DFT results

* As9P2Rb3 (Pbcn, orthorhombic): r²SCAN+rVV10 average volume per atom 31.5 Å^3/atom
* FeNbO4 (P212121): r²SCAN+U average volume per atom 11.0 Å^3/atom [measured: FeNbO4 (P2/c): volume = 10.82 Å³/atom (diffraction)]